K1 S1 Sc1 Te1 (space group R3m), uniaxial strain ∥ [11-20]: +1.5% by DFT-PBE => energy relative to the unstrained structure 1.113 meV atom⁻¹, σ (uniaxial, tension positive) 0.888 GPa
CoMnCSe (space group Pmn21), on the lattice of CoMnCTe by DFT-PBEsol => net magnetic moment μ 0.61 Bohr magnetons per atom
As2 Br1 Cl1 Hg2 Zn2 (space group P3m1) by PET-OMAD-S (machine-learned potential) => enthalpy of formation -0.27 eV/atom
Ag2 Br4 Cl2 Sn1 (space group I4/mmm) by AM05 => electron band mass 0.31 m0
δ-molybdenum mononitride (space group P6₃mc), input structure in space group P63mc by DFT-PBEsol => average volume per atom 9.8 Å³/atom [measured: volume = 10.01 Å³/atom (diffraction)]
Al3 As4 In1 (space group R3m), +1.6% isotropic strain within the (0001) plane by SevenNet-l3i5 (machine-learned potential) => energy relative to the unstrained structure 4.699 meV atom⁻¹, direction-averaged in-plane stress σ_ip (positive for tension) 1.843 GPa
N2 Nb1 Zr1 (space group Imma), uniaxial strain ∥ [100]: -0.5% by PET-OMat-S (machine-learned potential) => average volume per atom 11.5 Å³/atom
C1 Fe1 O2 Sr1 (space group P4/mmm), -2.4% isotropic strain within the (100) plane by DFT-PBEsol (remark: doubtful) => energy relative to the unstrained structure 14.84 meV atom⁻¹
sodium yttrium tetrafluoride (NaYF₄) (space group R-3m) by SCAN => enthalpy of formation -3.98 eV/atom [measured: NaYF4 (alloy, P-6): formation enthalpy = -2311 kJ/mol (298 K, oxide melt solution calorimetry)]
In4P3As (space group Amm2) by DFT-PBE (remark: doubtful: it includes the strain energy of another functional's geometry) => enthalpy of formation -0.24 eV/atom
Ga3 In1 S4 (space group P3m1) by rev-vdW-DF2 => electron band mass 0.17 m0
ZnS (space group P63mc), started as P63mc (form 1) by PET-OMAD-S (machine-learned potential) => average volume per atom 19.2 Å³/atom [measured: volume = 19.78 Å³/atom (16-layer polytype, diffraction)]
Cd4 Se1 Te3 (space group P4/mmm) by DFT-PBEsol => average volume per atom 26.0 Å³/atom
germanium(II) sulfide (GeS), nanosheet by DFT-PBEsol => ionization energy 4.54 eV
PdPb2 (space group I4/mcm), at 1 GPa by DFT-r2SCAN => DOS within ~0.2 eV of E_F 0.472 states/eV per atom
strontium zirconium trioxide (SrZrO₃) (space group Pnma), +0.75% isotropic strain within the (001) plane by DFT-PBEsol => calculated band gap E_g 3.73 eV
CdB2HfO6 (space group R-3), at 6 GPa by DFT-HSE06 => calculated smallest direct gap 6.724 eV
wurtzite GaAs (space group P63mc) by DFT-PBE => Hill shear modulus 38.81 GPa, E_VRH 96.24 GPa, elastic constant C11 119.3 GPa, elastic constant C12 39.82 GPa, elastic constant C13 25.02 GPa [measured: GaAs (F-43m): shear modulus = 46.6 GPa; GaAs (zincblende, F-43m): Young's modulus = 120 GPa]
Ag2 In1 Sn1 (space group Cmmm), +1% isotropic strain within the (010) plane by DFT-r2SCAN => longest Sn–neighbour distance in the first coordination sphere 3.186 angstrom, relative change in the (010) interplanar spacing -0.949 %
InGaAsSb (space group Pmm2) by DFT-PBE => Hill shear modulus 26.09 GPa, E_VRH 65.79 GPa, VRH Poisson's ratio 0.261, Vickers hardness H_V from an empirical formula 3.940 GPa, v_L (polycrystal) 3.898 km s⁻¹, aggregate shear-wave velocity V_S 2.218 km s⁻¹
L12 Ni₃Fe, +2% isotropic strain within the (001) plane by LAK => DOS within ~0.2 eV of E_F 0.504 states/eV per atom, avg. Fermi velocity v_F 4.129 10⁵ m/s, degree of spin polarisation around E_F -48.90 %, highest spin moment of any atom 3.304 μ_B [measured: unstrained Ni3Fe (Pm-3m): ordered moment = 2.97 μB (for Fe, neutron diffraction)]
TiTaNbC3 (space group P-3m1), P-3m1 order with 0% unlike pairs by DFT-PBE => average volume per atom 10.9 Å³/atom
Hf1 Se2 Sn1 Te2, nanosheet, +1% in-plane uniaxial strain perpendicular to the shortest lattice vector by PET-OMat-S (machine-learned potential) => energy relative to the unstrained structure 0.337 meV atom⁻¹, uniaxial membrane stress (negative in compression) 0.220 N/m
Ba1 O6 Pb2 Sr1 (space group P4/mmm) by SevenNet-l3i5 (machine-learned potential) (remark: without LO-TO splitting) => highest phonon wavenumber at q = 0 (without LO–TO splitting) 577 cm⁻¹